Compound & Symmetry & Functional & Calculated minimum direct band gap [eV] & measured \\
\hline
β-Si3N4 & P63/m & HSE06@PBE & 6.037 & Si3N4 (cubic spinel, Fd-3m): band gap 4.8 eV (powder, soft X-ray absorption and emission spectroscopy) \\